Computed values

Task: estimate the DFT (r2SCAN) result for Li2AgBi in Cmcm (remark: doubtful; without LO-TO splitting).
Answer: top optical phonon 342 cm-1

Q: What does DFT-PBEsol give for AlBiO4 in P3_221?
A: The energy of formation is -1.54 eV/atom.

Q: What does GLLB-SC give for Si2CGe in I-42d?
A: The computed smallest direct gap is 1.042 eV.

Q: What does DFT (LDA) give for Li3N in P6/mmm (+1% [0001] uniaxial strain, lateral dimensions fixed)?
A: The computed smallest direct gap is 1.341 eV.

Task: estimate the HSE06@PBE result for GeZr2O6 in C222.
Answer: computed band gap 6.25 eV

Q: What does DFT-PBEsol give for La2Ru6InSi3 in Pmm2 (uniaxial [001] strain of -3%) (remark: doubtful)?
A: The longest distance from La to its first shell of neighbours is 3.764 Å.

Q: What does DFT-PBE give for RuNi7Si4 in P-3m1?
A: The computed band gap is 0.00 eV.

Task: estimate the DFT-PBEsol result for ZnSe in P6_3mc (lattice parameters set to ZnS values).
Answer: elastic constant C33 186.6 GPa and elastic constant C44 17.88 GPa

Q: What does PW91 give for ordered Cd0.25Zn0.75O in P3m1?
A: The computed smallest direct gap is 0.262 eV.
When Cd0.25Zn0.75O (alloy, P63mc) is measured, the band gap is 2.46 eV (film, near-band-edge luminescence).

Q: What does DFT-PBE give for a sheet of Si2AsP (-2% biaxial strain in its plane)?
A: The electron affinity is 3.72 eV.

Q: What does DFT-PBEsol give for ordered PbS0.25Se0.75 in I4/mmm (uniaxial [001] strain of +1.5%)?
A: The mean transverse strain is -0.130 %.

Task: estimate the PET-OMat-S (machine-learned potential) result for Si4GeCSn2 in Pm.
Answer: volume 21.4 Å³/atom